| Formula | Symmetry | System | Theory | Remark | Volume [Å³/atom] | experimental value |
|---|---|---|---|---|---|---|
| In2GaSb3 | P3m1 | - | PET-OMAD-S (machine-learned potential) | - | 32.6 | - |
| Mg2HfSnO6 | P4/mmm | - | PBE | - | 13.3 | - |
| iron (Fe) | Fm-3m | spins ferromagnetic | PBE | doubtful | 10.6 | Fe (Fm-3m): volume 11.58 Å³/atom (diffraction) |
| AlCo6Ir2Ta3 | Cm | - | PBEsol | - | 12.9 | - |
| AlGaIn2P4 | R3m | at 2 GPa | CHGNet 0.3.0 (machine-learned potential) | - | 22.5 | - |
| Li2PbMgP2O8 | P-3 | -0.8% uniaxial strain along [11-20] | PBE | - | 11.1 | - |
| Co6Nb7 | R-3m | -0.75% biaxial strain in the (0001) plane | PBE | - | 14.2 | - |
| alpha-silicon nitride | - | -0.5% biaxial strain in the (0001) plane | PET-OMat-S (machine-learned potential) | - | 10.6 | unstrained Si3N4 (P31c): volume 10.49 Å³/atom (diffraction) |
| InKTe2 | I4/mcm | +1.5% biaxial strain in the (110) plane | PBE | - | 37.0 | unstrained InKTe2 (I4/mcm): volume 33.78 Å³/atom (296 K, diffraction) |
| Pd3Co3Mo2 | Pmmm | - | PBEsol | - | 12.9 | - |
| alpha-V2O5 | Pmmn | -0.5% biaxial strain in the (100) plane | PBEsol | - | 12.6 | unstrained V2O5 (Pmmn): volume 12.80 Å³/atom (292 K, diffraction) |
| ordered Mg0.25Zn0.75O | P3m1 | -2.4% biaxial strain in the (0001) plane | rigid-ion Morse (force field) | - | 11.5 | - |